First-principles data

## ordered TiGa0.5Al0.5 in Pmmm
GGA-PBE results
lattice constant a: 2.825 angstrom
lattice parameter b: 4.030 angstrom
c-axis length: 5.627 angstrom
crystal density: 4.989 g cm⁻³
mean nearest-neighbor separation: 2.810 angstrom
minimum first-shell coordination distance d_min of Ga: 2.813 angstrom

## Sn2WMoS8 in Pmm2, +3% [100] uniaxial strain
PBE+D3(BJ) results
maximum first-shell bond length around molybdenum: 2.446 angstrom
mean ε_trans: -0.486 %

## Fe2PI in R-3m
GGA-PBE results
magnetization M: 0.51 Bohr magnetons per atom

## ReRu in Pm-3m
GGA-PBEsol results
average DOS within approximately ±0.2 eV of the Fermi level: 1.755 states/eV per atom
⟨v_F⟩: 3.914 10⁵ m/s
electron spin polarization in an energy window around E_F: 6.18 %
maximum local spin moment: 0.236 μ_B
relative energy E_rel (reference: P3m1 structure): 644.0 meV/atom

## CrNi3Tl2Se4 in P-4m2, +1% [001] uniaxial strain
SevenNet-0 (machine-learned potential) results
remark: doubtful: it relaxed to a cell whose proportions differ from the given one's by over 8%
strain-induced change in total energy: 0.138 meV/atom
σ_uniaxial (tensile > 0): 0.217 GPa

## L12 TiZn3 in Pm-3m
LDA results
volume per atom: 13.9 Å³/atom
observed: volume 15.20 Å³/atom (diffraction)

## Ta4C3N in Pm-3m
GGA-PBE results
Voigt–Reuss–Hill shear modulus: 205.9 GPa
aggregate Young's modulus Y (VRH): 510.8 GPa
elastic stiffness c11: 748.5 GPa
elastic stiffness c12: 117.4 GPa
elastic stiffness c44: 153.7 GPa
Poisson's ratio (Voigt–Reuss–Hill average): 0.240

## cubic scandium nitride, (001)-plane biaxial strain: +4.5%
SCAN results
strain-induced change in total energy: 53.14 meV/atom
mean in-plane stress (negative in compression): 15.82 GPa

## HgZnSTe in R3m
Stillinger-Weber (force field) results
softest optical mode frequency at q = 0 (negative if unstable): 29.54 1/cm

## ordered Ge0.25Si0.75 in R3m, (0001)-plane biaxial strain: +3%
GGA-PBE results
computed minimum direct energy gap: 0.400 eV

## HfO2 (hafnium oxide) in P42/nmc
GGA-PBEsol results
ε_s: 61.4
observed: HfO2 (phase not stated): static permittivity 25 (298 K)

## ZrS2 (zirconium disulfide), sheet, biaxial strain ε_∥ = +2%
GFN1-xTB (tight binding) results
softest optical mode frequency at q = 0 (negative if unstable): 146.7 1/cm

## Ti3Pt in Pm-3n
LDA results
computed band gap: 0.00 eV
observed: band gap 0 eV (a metal, no gap)

## InAl2P3 in P3m1
r²SCAN results
volume per atom: 22.2 Å³/atom

## SiGe7 in Amm2, +2% uniaxial strain along [010]
GFN1-xTB (tight binding) results
strain-induced change in total energy: 2.444 meV/atom
σ_uniaxial (tensile > 0): 1.571 GPa

## CaSrSn2O6 in P4/mmm, pressure: 6 GPa
GGA-PBEsol results
CBM effective mass: 0.23 m_e

## TiO2 in P3221
GGA-PBE results
softest optical mode frequency at q = 0 (negative if unstable): -26.47 1/cm

## Ge5Sn in I-4m2
CHGNet 0.3.0 (machine-learned potential) results
remark: doubtful: it relaxed to a cell whose proportions differ from the given one's by over 8%
volume per atom: 25.9 Å³/atom

## ordered ZnSe0.5Te0.5 in P-4m2
WC results
computed minimum direct energy gap: 0.895 eV
observed: ZnSe0.5Te0.5 (alloy, F-43m): band gap 2.12 eV

## Fe4Co3Ni in P4/mmm
EAM (force field) results
volume per atom: 11.4 Å³/atom

## CdZnS2 in Ima2, -4.5% biaxial strain in the (100) plane
r²SCAN results
maximum first-shell bond length around sulfur: 2.507 angstrom
ε_⊥ (normal to the (100) plane): 4.679 %

## Hf2GeSi3 in C2
GGA-PBEsol results
ΔE_f: -0.59 eV/atom

## ordered Ge0.5Si0.5O2 in C2, +0.75% [100] uniaxial strain
GGA-PBE results
lattice constant a: 9.110 angstrom
lattice parameter b: 5.034 angstrom
c-axis length: 9.066 angstrom
crystal density: 2.852 g cm⁻³
mean nearest-neighbor separation: 1.678 angstrom
minimum first-shell coordination distance d_min of Si: 1.645 angstrom

## InGa2N2Sb in Imm2, -2% biaxial strain in the (001) plane
MACE-MPA-0 (machine-learned potential) results
volume per atom: 17.1 Å³/atom